{"compound": "rhombohedral BaZnGe₂O₆", "space_group": "No. 148", "method": "rigid-ion Morse (force field)", "volume [Å³ per atom]": 14}
{"compound": "tetragonal ScAuIn₅", "space_group": "No. 123", "method": "r2SCAN+D3(BJ)-ATM", "volume [Å³ per atom]": 23}
{"compound": "wurtzite ZnS", "space_group": "P63mc", "method": "Stillinger-Weber (force field)", "volume [Å³ per atom]": 20, "experimental value": "volume = 19.81 Å³/atom (diffraction)"}
{"compound": "cubic LuCu₆S₈", "space_group": "No. 225", "method": "PBEsol", "volume [Å³ per atom]": 22}
{"compound": "cubic nickel germanide (NiGe)", "space_group": "No. 198", "method": "r2SCAN", "volume [Å³ per atom]": 13, "experimental value": "NiGe (Pnma): volume = 13.40 Å³/atom (diffraction)"}
{"compound": "monoclinic nitrogen (N)", "space_group": "No. 4", "method": "HSE06+D3", "volume [Å³ per atom]": 21}
{"compound": "MgHg2Zn2Se5", "space_group": "C2221", "method": "PET-OMat-S (machine-learned potential)", "volume [Å³ per atom]": 27}
{"compound": "MgLuCu2", "space_group": "P4/mmm", "method": "WC", "volume [Å³ per atom]": 17}
{"compound": "orthorhombic Ni₃Zn₃Ga₂", "space_group": "No. 47", "method": "MACE-MPA-0 (machine-learned potential)", "volume [Å³ per atom]": 13}
{"compound": "tetragonal cesium lead tribromide", "system": "uniaxial [100] strain of -1%", "method": "PBEsol", "volume [Å³ per atom]": 39, "experimental value": "unstrained CsPbBr3 (Pnma): volume = 39.83 Å³/atom (diffraction)"}
{"compound": "Hg2Zn3SSe4", "space_group": "R3m", "method": "MACE-MPA-0 (machine-learned potential)", "volume [Å³ per atom]": 26}
{"compound": "COS", "space_group": "R3m", "system": "+1% biaxial strain in the (10-10) plane", "method": "HSE06+D3", "volume [Å³ per atom]": 23}